Calculated properties

When TiTa in No. 187 is calculated with rev-vdW-DF2, the atomic volume is 18 Å3/atom.
We ran PBEsol on Hf2TaNbN4 in No. 25 and found that its atomic volume is 11 Å3/atom.
Experimentally, ZrN (Fm-3m) has a volume of 11.99 Å³/atom (diffraction). When rock-salt zirconium nitride in No. 225 is calculated with PBE, the atomic volume is 12 Å3/atom.
We ran GFN1-xTB (tight binding) on Pt7Au in No. 225 and found that its atomic volume is 17 Å3/atom.
We ran PBEsol on CoNi4Si10 in No. 139 (biaxial ε∥ = -0.5%, (001) plane) and found that its atomic volume is 13 Å3/atom.
We ran PBE on In2B5AlN8 in No. 156 (biaxial ε∥ = +2%, (0001) plane) and found that its atomic volume is 9 Å3/atom.
We ran MACE-MPA-0 (machine-learned potential) on Au2S3 in Fdd2 and found that its atomic volume is 22 Å3/atom.
When Sn4S3Se5 in No. 8 (biaxial ε∥ = -2%, (100) plane) is calculated with PBE+D3(BJ), the atomic volume is 24 Å3/atom.
We ran PBE on Ba2SnTiO6 in No. 225 (biaxial ε∥ = -2%, (001) plane) and found that its atomic volume is 13 Å3/atom.
When In3GaAl2N6 in No. 156 (biaxial ε∥ = +0.5%, (10-10) plane) is calculated with PBEsol, the atomic volume is 13 Å3/atom.
We ran PET-MAD-S 1.6 (machine-learned potential) on HfNb3N4 in No. 25 (biaxial ε∥ = -1.5%, (010) plane) and found that its atomic volume is 11 Å3/atom.
When Pb3Zr2TiO9 in No. 38 is calculated with r2SCAN, the atomic volume is 14 Å3/atom.
When CaLaScO4 in No. 107 is calculated with LDA, the atomic volume is 14 Å3/atom.
We ran PBEsol on Pb2BiNbO6 in No. 87 and found that its atomic volume is 15 Å3/atom.
When MoVS4 in No. 164 is calculated with PBE+D3(BJ), the atomic volume is 17 Å3/atom.
When Pb5S3Te2 in I4/mmm (+1.5% biaxial strain in the (110) plane) is calculated with PET-MAD-S 1.6 (machine-learned potential), the atomic volume is 31 Å3/atom.
When Mg2HfGeO6 in R3 is calculated with PBE, the atomic volume is 11 Å3/atom.
When MgCd2ZnO4 in No. 6 ([001] axis strained uniaxially by +2%) is calculated with MACE-MPA-0 (machine-learned potential), the atomic volume is 14 Å3/atom.
We ran r2SCAN on HfZr2TiO8 in No. 121 ([110] axis strained uniaxially by +1.5%) and found that its atomic volume is 11 Å3/atom.
When MnCoP (Pnma) is measured, the volume is 11.64 Å³/atom (diffraction). We ran PBEsol on MnCoP in No. 189 and found that its atomic volume is 11 Å3/atom.
When PbZnSSe in P3m1 (-1.5% uniaxial strain along [0001]) is calculated with LDA, the atomic volume is 23 Å3/atom.
When Al2PAs in No. 156 is calculated with PBE, the atomic volume is 22 Å3/atom.
We ran PET-OMAD-S (machine-learned potential) on MgLa6In in P4/mmm and found that its atomic volume is 31 Å3/atom.
As measured, unstrained Sr2ZnWO6 (P21/c) has a volume of 12.52 Å³/atom (diffraction). When double perovskite strontium zinc tungstate in No. 14 (biaxial ε∥ = +2%, (001) plane) is calculated with MACE-MPA-0 (machine-learned potential), the atomic volume is 13 Å3/atom.